When orthorhombic intermetallic MoNiAg2Al6 [Amm2, no. 38] (ε = -3% along [100], all other strain components zero) is calculated with EAM (force field) (remark: doubtful: it relaxed to a cell whose proportions differ from the given one's by over 8%), the strain energy Es is 7.031 meV per atom and the longitudinal stress in uniaxial tension (+) or compression (−) is -4.442 GPa. We ran HSE06 hybrid DFT on orthorhombic Ba3GeAlSn2 [Imm2, no. 44] and found that its mean atomic volume is 35.0 Å3/atom. We ran Stillinger-Weber (force field) on Hg4S3Se [P3m1] and found that its lowest zone-centre optic mode frequency (negative when imaginary) is 35.09 cm-1. When tetragonal intermetallic CrPd2Ag [P4/mmm, no. 123] (at 16 GPa) is calculated with r2SCAN meta-GGA, the magnetic moment per atom is 0.90 μ_B/atom. We ran TASK on orthorhombic RbKC2O2 [Cmcm, no. 63] (+1.5% uniaxial strain parallel to [010]) (remark: doubtful) and found that its directional harmonic mean hole mass ⟨1/mh*⟩⁻¹ is 3.505 m_e. We ran PET-OMat-S (machine-learned potential) on orthorhombic vanadium nickel silicide (VNiSi) [Pnma, no. 62] and found that its mean atomic volume is 12.2 Å3/atom. We ran r2SCAN+D4+SOC on triclinic C6H6N2O2Te [P-1, no. 2] (at 1 GPa) (remark: doubtful) and found that its directional harmonic mean hole mass ⟨1/mh*⟩⁻¹ is 1.932 m_e. When monoclinic hafnium tin oxide (Hf3SnO2) [C2/m, no. 12] is calculated with GGA-PBEsol, the lowest zone-centre optic mode frequency (negative when imaginary) is 82.93 cm-1. When NaLi2MoF6 [R-3] is calculated with WC, the E_f is -2.82 eV per atom. When rhombohedral bismuth lanthanum indium oxide (Bi2LaInO6) [R3, no. 146] is calculated with GGA-PBEsol, the average electron effective mass is 1.11 m_e. We ran MS-PBEl on hexagonal vanadium chromium boride (V2CrB6) [P6/mmm, no. 191] and found that its magnetic moment per atom is 0.13 μ_B/atom. We ran GGA-PBEsol on orthorhombic dinickel silicide (Ni2Si) [Pnma, no. 62] (+1% uniaxial strain parallel to [010]) and found that its mean atomic volume is 10.6 Å3/atom. Experimentally, unstrained Ni2Si (Pnma) has a volume of 10.87 Å³/atom (diffraction). We ran GGA-PBEsol on rhombohedral Al4BP5 [R3m, no. 160] and found that its E_f is -0.38 eV per atom. We ran r2SCAN meta-GGA on Hf4FeCuP2 [Pm] and found that its shortest Hf–X distance (X in the first shell) is 2.568 angstrom and its d_max from Hf to its first coordination shell is 2.957 angstrom. When orthorhombic intermetallic RbNa2Bi [Pmmn, no. 59] is calculated with PET-MAD-S 1.6 (machine-learned potential) (remark: doubtful: it relaxed to a cell whose proportions differ from the given one's by over 8%), the bulk modulus is 11 GPa. We ran PET-OMat-S (machine-learned potential) on Zr2Co2Li [Immm] (-1% uniaxial strain along [010]) and found that its mean atomic volume is 15.7 Å3/atom. We ran r2SCAN meta-GGA on rutile stannic oxide (biaxial ε∥ = -1.5%, (100) plane) and found that its mean atomic volume is 12.0 Å3/atom. Experiment gives unstrained SnO2 (P42/mnm) a volume of 11.92 Å³/atom (diffraction). When CsRbLaRuO6 [F-43m] is calculated with MACE-MPA-0 (machine-learned potential), the mean atomic volume is 16.4 Å3/atom. When orthorhombic intermetallic MgCd3 [Pmmn, no. 59] is calculated with PET-MAD-S 1.6 (machine-learned potential), the E_f is -0.06 eV per atom. Measurements on MgCd3 (P63/mmc) find a formation enthalpy of -20.8 kJ/mol (298 K). When orthorhombic La4PtSeS2 [Imma, no. 74] (Imma-type order, 46% pairs of dissimilar atoms) is calculated with HSE06 hybrid DFT (remark: doubtful: it includes the strain energy of another functional's geometry), the energy relative to the P2/m ordering is 0.527 meV per atom. We ran GGA-PBEsol on NaAgMnTe2 [Cm] (at 0.5 GPa) (remark: doubtful) and found that its average electron effective mass is 2.26 m_e. When hexagonal intermetallic Nb2CrFe3 [P6_3/mmc, no. 194] (+2.4% uniaxial strain parallel to [0001]) is calculated with rMGGAC (remark: doubtful), the density of states N(E) averaged over approximately EF ± 0.4 eV is 0.879 states/eV per atom, the spin polarisation near the Fermi level is 1.60 % and the largest atomic spin magnetic moment is 2.427 μ_B. When tetragonal intermetallic TiNi2Al [P4/mmm, no. 123] is calculated with DFT-LDA, the mean atomic volume is 12.2 Å3/atom. When GaAlSe2 [P-6m2] is calculated with HSE06+D3, the calculated Eg^dir is 2.396 eV, the GH is 15.27 GPa, the Hill Young's modulus EH is 38.20 GPa, the C11 is 98.57 GPa, the C12 is 25.14 GPa and the C13 is 6.12 GPa. We ran rev-vdW-DF2 on tetragonal copper(II) metaarsenite (CuAs2O4) [P4_2/mbc, no. 135] and found that its magnetic moment per atom is 0.14 μ_B/atom. In the lab, it shows a net moment of 0.15 μB/atom (at 1.85 K, by SQUID magnetometry, on randomly oriented crystals). When orthorhombic intermetallic Sc3Nb3Rh4In6 [Amm2, no. 38] is calculated with MACE-MPA-0 (machine-learned potential), the E_f is -0.45 eV per atom. When tetragonal intermetallic NbAg3 [P4/nmm, no. 129] (-1.5% uniaxial strain parallel to [001]) is calculated with GGA-PBEsol, the mean atomic volume is 16.7 Å3/atom. We ran WC on rhombohedral Sc8Sn4TeSe3 [R-3m, no. 166] (remark: doubtful: it includes the strain energy of another functional's geometry) and found that its E_f is -1.10 eV per atom. When rhombohedral intermetallic La2LuNi9 [R-3m, no. 166] is calculated with SOGGA, the calculated electronic band gap is 0.00 eV. We ran GGA-PBEsol on orthorhombic barium strontium rhodium oxide (BaSr2RhO5) [Immm, no. 71] (remark: doubtful: the average over energy may be far from the value at the Fermi level itself, and can even change the other way) and found that its density of states N(E) averaged over approximately EF ± 0.2 eV is 0.439 states/eV per atom. We ran HSE06 hybrid DFT on orthorhombic intermetallic ZrCoNiZn [F222, no. 22] and found that its calculated electronic band gap is 0.00 eV. When tetragonal BaMn2As2O [P4/mmm, no. 123] (parallel (FM) spin order) is calculated with AM05, the density of states N(E) averaged over approximately EF ± 0.4 eV is 0.569 states/eV per atom, the spin polarisation near the Fermi level is -30.21 % and the largest atomic spin magnetic moment is 2.752 μ_B.